Simulation summary

- CuRhSc<sub>2</sub> (space group #225): r²SCAN+SOC atomic volume 17 Å³/atom
- In<sub>4</sub>Al<sub>8</sub>Fe<sub>9</sub> (space group #1): DFT-PBEsol atomic volume 14 Å³/atom
- Ag<sub>4</sub>Au<sub>3</sub>Sr<sub>2</sub> (space group #69), [001] axis strained uniaxially by +0.75%: DFT-PBEsol atomic volume 21 Å³/atom
- TiV<sub>2</sub>HfN<sub>2</sub> (space group #6): SevenNet-l3i5 (machine-learned potential) (remark: doubtful: it relaxed to a cell whose proportions differ from the given one's by over 8%) atomic volume 12 Å³/atom
- Al<sub>2</sub>Fe<sub>2</sub>Si (space group #164): DFT-PBEsol atomic volume 13 Å³/atom
- SnTiBa<sub>2</sub>O<sub>6</sub> (space group #123), P4/mmm site ordering, fraction of unlike pairs = 67%: DFT-HSE06 atomic volume 13 Å³/atom
- B<sub>3</sub>Al<sub>4</sub>As<sub>6</sub>P (space group #44): DFT-r2SCAN atomic volume 18 Å³/atom
- ZrAgNO (space group #123): r²SCAN-L atomic volume 12 Å³/atom
- D0a Pt<sub>3</sub>Nb, (001)-plane biaxial strain: +1%: DFT-r2SCAN atomic volume 16 Å³/atom; vs observed: unstrained Pt3Nb (P21/m): volume 15.35 Å³/atom (diffraction)
- CoNiCu4Al4 (space group Cm), +0.5% uniaxial strain along [001]: DFT-PBEsol atomic volume 13 Å³/atom
- GeSc2S2Te2 (space group Imm2), +1.5% uniaxial strain along [010]: DFT-r2SCAN atomic volume 25 Å³/atom
- C<sub>34</sub>H<sub>42</sub>N<sub>6</sub>NiS<sub>4</sub> (space group #2): rVV10 (remark: doubtful: the cell isn't fully relaxed) atomic volume 10 Å³/atom; vs observed: volume 10.96 Å³/atom (296 K, diffraction)
- C<sub>5</sub>H<sub>5</sub>N<sub>3</sub>O (space group #2), at 4 GPa: HSE06+D3(BJ) atomic volume 8 Å³/atom; vs observed: C5H5N3O (P-1) at ambient pressure: volume 9.55 Å³/atom (10 K, diffraction)
- C<sub>10</sub>H<sub>4</sub>Br<sub>4</sub>N<sub>2</sub> (space group #9), at 4 GPa: HSE06+D3(BJ) atomic volume 12 Å³/atom; vs observed: C10H4Br4N2 (Cc) at ambient pressure: volume 15.21 Å³/atom (110 K, diffraction)
- In4Ga2Se5S (space group P3m1), -2.4% uniaxial strain along [1-100]: rev-vdW-DF2 atomic volume 27 Å³/atom
- RuMoGe (space group #187): DFT-HSE06 atomic volume 14 Å³/atom